When SrPd2As2 in I4/mmm is calculated with PBE, the average DOS within approximately ±0.2 eV of the Fermi level is 0.406 states/eV per atom.

We ran LDA on WC-type MoP (-1.5% biaxial strain in the (0001) plane) and found that its average volume per atom is 13.6 Å3/atom. As measured, unstrained MoP (P-6m2) has a volume of 14.35 Å³/atom (diffraction).

We ran r2SCAN on W2B in No. 140 and found that its mass per unit volume is 17.03 g/cm^3, its mean nearest-neighbour (NN) spacing is 2.384 Å, its unit cell dimension a is 5.566 Å, its c is 4.764 Å and its ⟨d⟩ from the W site to its 15 NNs is 2.764 Å. Measurements on it find a density of 17.13 g/cm³ (X-ray density) and a = 5.564 Å (tetragonal).

When NbZr6N7 in No. 166 (-1.5% biaxial strain in the (0001) plane, other dimensions held) is calculated with PBEsol, the mean nearest-neighbour (NN) spacing is 2.235 Å, the minimum first-shell distance around Nb is 2.200 Å and the maximum first-shell bond length around niobium is 2.200 Å.

When Pd3Co5 in No. 187 (+0.5% uniaxial strain along [0001]) is calculated with PBE, the average Poisson strain is -0.132 %.

When Sn2GeSiO8 in No. 3 is calculated with r2SCAN, the formation energy is -2.05 eV atom⁻¹.

We ran MACE-MPA-0 (machine-learned potential) on Rb2FBr in No. 127 (+1% uniaxial strain along [100]) and found that its strain energy is 0.271 meV atom⁻¹ and its uniaxial stress (tension positive) is 0.267 GPa.

We ran PBEsol on Ba2ZrTiO6 in P4/mmm (+2.4% biaxial strain in the (001) plane, other dimensions held) and found that its mean nearest-neighbour (NN) spacing is 2.214 Å, its minimum first-shell distance around Zr is 2.056 Å and its maximum first-shell bond length around zirconium is 2.150 Å.

When IrPd3GeSi3 in Pm is calculated with PBE, the average DOS within approximately ±0.2 eV of the Fermi level is 0.233 states/eV per atom.

We ran PBE on Al4SbAs3 in No. 215 and found that its calculated electronic band gap is 0.72 eV.

We ran SevenNet-l3i5+D3(BJ) (machine-learned potential) on Al3In2As5 in No. 5 (remark: without LO-TO splitting) and found that its highest-frequency Γ mode without LO–TO splitting is 346 cm^-1.

We ran PBE on Cd2RuLi in No. 225 and found that its average Fermi velocity is 4.324 10⁵ m/s, its G_VRH is 31.59 GPa, its E_Hill is 84.48 GPa, its elastic constant C11 is 103.1 GPa, its elastic constant C12 is 78.17 GPa and its elastic constant C44 is 57.70 GPa.